Benchmark for Ba3Zn5In2O11 (F-43m)

Volume: calculated: HSE06 14.23 Å³/atom; r²SCAN 14.18 Å³/atom | lab: 14.19 Å³/atom (diffraction)